Within PET-MAD-S 1.6 (machine-learned potential), RbKAu2SeS (space group Amm2) (+0.5% biaxial strain in the (001) plane) is found to have a total energy per atom referenced to zero strain of 0.134 meV/atom and a mean in-plane stress (negative in compression) of 0.140 GPa.
ordered Hg0.25Zn0.5Cd0.25S0.25Se0.75 (space group Cm) (-1.5% (001) biaxial strain) was studied in DFT (PBEsol) (remark: without LO-TO splitting), where its highest Γ-point phonon frequency equals 277 cm⁻¹.
LuAlBr6 (space group C2) was studied in r²SCAN+D3(BJ), where its hole conductivity effective mass (directional harmonic mean) equals 1.323 m0 and its highest Γ-point phonon frequency of the simulation cell equals 299.7 cm⁻¹.
Within r2SCAN meta-GGA, ordered ZrAs0.5P0.5 (space group R3m) is found to have a DOS near EF (about ±0.2 eV) of 0.179 states/eV per atom and an avg. Fermi velocity vF of 3.374 10⁵ m/s.
Within DFT (PBEsol), NbVF6 (space group I4/mmm) (uniaxial [110] strain of -0.5%) is found to have a lattice parameter a of 5.629 angstrom, a length of lattice vector c of 7.919 angstrom, a D_calc of 3.413 g/cc, an average distance from each atom to its closest neighbor of 1.977 angstrom, a shortest center-to-vertex distance in the Nb coordination polyhedron of 1.988 angstrom and a distance from niobium to the furthest atom in its first coordination sphere of 2.006 angstrom.
AlCoRhNi (space group Pmmm) was studied in r2SCAN meta-GGA, where its net magnetic moment μ equals 0.67 μB/atom.
Within HISS, BaSrZn4In2Ga2 (space group Amm2) (remark: doubtful) is found to have a DOS near EF (about ±0.2 eV) of 0.304 states/eV per atom.
ZrCo2P2 (space group I4/mmm) was studied in r2SCAN meta-GGA, where its net magnetic moment μ equals 0.26 μB/atom.
Within HSE06 hybrid DFT, Sc2RhNi (space group P4/mmm) is found to have a bulk modulus of 131 GPa.
Within r2SCAN meta-GGA, AgGaS2 (space group R-3m) is found to have a structural energy difference relative to the P3m1 form of 3.83 meV/atom.
ordered SrInP0.5As0.5 (space group P-6m2) (fixed Sr2Au2PAs cell) was studied in r2SCAN meta-GGA, where its average distance from each atom to its closest neighbor equals 2.801 angstrom and its average nearest-neighbor distance at the 3-coordinate In site equals 2.552 angstrom.
Within DFT (PBEsol), Y2Fe2Ga (space group Immm) is found to have a longitudinal acoustic velocity (polycrystalline average) of 4.681 km/s, a transverse sound velocity vt of the polycrystalline aggregate of 2.366 km/s and a Debye temperature from elastic constants of 301.7 K.
Within r²SCAN+rVV10, Ge2Bi2S2Te3 (space group R3m) is found to have a lattice parameter a of 4.127 angstrom, a length of lattice vector c of 51.79 angstrom, a D_calc of 6.586 g/cc and an average distance from each atom to its closest neighbor of 2.827 angstrom.
Experimentally, ZrO (Fm-3m) has a volume of 12.33 Å³/atom (diffraction). Within LAK, hexagonal ZrO (space group P-62m) is found to have a cell volume per atom of 13.3 Å^3/atom.
HfSn3S6Te2 (space group P3m1) was studied in HSE06+D3(BJ), where its cell volume per atom equals 23.4 Å^3/atom.
Rb2K2BeAsP (space group R3m) was studied in DFT (PBEsol), where its softest optical mode frequency at q = 0 (negative if unstable) equals 38.28 cm⁻¹.